Simulation summary

## Pb4SSeTe2 (space group Cm, monoclinic)
GGA-PBEsol results
calculated minimum vertical band gap: 0.921 eV

## ordered Sn0.625Ge0.375O (space group P4mm, tetragonal)
r2SCAN meta-GGA results
calculated minimum vertical band gap: 0.935 eV

## Bi2Se6Sr3 (space group R-3m, rhombohedral)
r2SCAN+rVV10 results
calculated minimum vertical band gap: 1.014 eV

## Ag2PSbSr2 (space group P-6m2, hexagonal), under an applied pressure of 1.5 GPa
HSE12 results
calculated minimum vertical band gap: 0.556 eV

## C4H10N2O4 (space group P212121, orthorhombic), under an applied pressure of 2 GPa
DD-r2SCANH results
calculated minimum vertical band gap: 9.083 eV
lab value: C4H10N2O4 (P212121) at ambient pressure: optical gap = 5.1 eV (single crystal, UV-vis absorbance and diffuse reflectance edge)

## Ba2Br2MgS2 (space group I4/mmm, tetragonal), +1.2% (001) biaxial strain
r2SCANh results
calculated minimum vertical band gap: 4.000 eV

## CeMgP2Pd2 (space group P-3m1, trigonal), in the unit cell of MgCeNi2P2
N12 results
remark: doubtful: it relaxed to a cell whose proportions differ from the given one's by over 8%
calculated minimum vertical band gap: 0.249 eV

## galena (lead sulfide) (space group Fm-3m, cubic), +0.5% (110) biaxial strain
mBJ results
calculated minimum vertical band gap: 1.196 eV
lab value: unstrained PbS (rocksalt, Fm-3m): smallest direct gap = 0.41 eV (300 K)